Formula & Symmetry & Case & experiment & Functional & Remark & Bulk modulus B [GPa] \\
\hline
Sn3SSeTe & P3m1 & - & - & SevenNet-l3i5 (machine-learned potential) & - & 34 \\
Ni2ZnPb & Fm-3m & on the lattice of Ni2ZnGe & - & PET-OMat-S (machine-learned potential) & - & 284 \\
face-centered cubic Au & - & - & bulk modulus 171 GPa (isothermal) & revPBE & - & 128 \\
PbSi2N4 & Imma & - & - & GFN1-xTB (tight binding) & - & 183 \\
niobium molybdenum silicide NbMoSi4 & Cmmm & cell parameters taken from CoMoSi4 & - & DFT-PBEsol & - & 289 \\
cobalt palladium nickel germanide Co2Pd3Ni3Ge8 & Pm & - & - & SevenNet-0 (machine-learned potential) & - & 130 \\
FeMnPtNi & P2/m & - & - & SevenNet-0 (machine-learned potential) & not the ground state & 187 \\
silver tantalum oxide AgTaO3 & Cmcm & - & - & MACE-MPA-0 (machine-learned potential) & doubtful: it relaxed to a cell whose proportions differ from the given one's by over 8% & 69 \\
Ga3PAs2 & P3m1 & - & - & PBE+D3(BJ) & - & 75 \\
Rb2Co3S4 & Fmmm & - & - & SevenNet-0 (machine-learned potential) & - & 22 \\
Sr2AlNbO6 & P4/mmm & - & - & MACE-MPA-0 (machine-learned potential) & - & 158 \\
intermetallic PdIn3 & Pm-3m & cell parameters taken from PdCd3 & - & DFT-PBEsol & - & 151 \\
Sn4Se5S3 & Cm & - & - & PBE+D3(BJ) & - & 34 \\
CuAu-ordered InGaSb2 & P-4m2 & - & - & PET-OMAD-S+D3(BJ) (machine-learned potential) & - & 50 \\
ZrSiC2 & R3m & - & - & PET-OMat-S (machine-learned potential) & - & 153 \\
intermetallic Au3Li & Pm-3m & - & - & PET-OMAD-S (machine-learned potential) & - & 120 \\
NbSiC2 & P6_3mc & - & - & DFT-PBEsol & - & 201 \\
B3 MgO & - & cell parameters taken from ZnO & unstrained MgO (periclase, Fm-3m): bulk modulus 162.8 GPa (298 K, adiabatic, Voigt-Reuss-Hill average) & DFT-PBE & - & 114 \\
indium gallium sulfide InGaS2 & P6_3mc & cell parameters taken from InGaSe2 & - & PBE+D3(BJ) & - & 11 \\
face-centered cubic Co & - & - & bulk modulus 187 GPa (fcc) & DFT-r2SCAN & - & 213 \\
intermetallic Ti6IrCu & Pm-3 & - & - & MACE-MPA-0 (machine-learned potential) & - & 154 \\
nickel oxide NiO & R-3m & - & bulk modulus 203 GPa (powder, synchrotron x-ray diffraction to 8 GPa) & DFT-PBEsol & - & 224 \\
HgCa2Cd2MgO6 & Cm & - & - & SevenNet-l3i5 (machine-learned potential) & - & 90 \\
niobium titanium molybdenum silicide NbTiMo2Si8 & Pm & - & - & PET-OMAD-S (machine-learned potential) & - & 162 \\
Co3PtNi3 & R3m & - & - & EAM (force field) & - & 180 \\
wurtzite SiGe & - & - & - & Tersoff (force field) & - & 86 \\
CaZnO2 & P-6m2 & - & - & MACE-MPA-0 (machine-learned potential) & - & 100 \\
In4SbP3 & P-43m & cell parameters taken from In4SbAs3 & - & r²SCAN+D3(BJ)-ATM & - & 43 \\
Sn3SSe2 & Immm & - & - & PET-MAD-S 1.6 (machine-learned potential) & - & 51 \\
ZnMgGe2O6 & R3 & - & - & MACE-MPA-0+D3(BJ) (machine-learned potential) & - & 172 \\
ZrGe2S2O4 & P1 & - & - & SevenNet-l3i5 (machine-learned potential) & - & 35 \\
LiBF4 & P-43m & - & - & DFT-PBEsol & - & 43 \\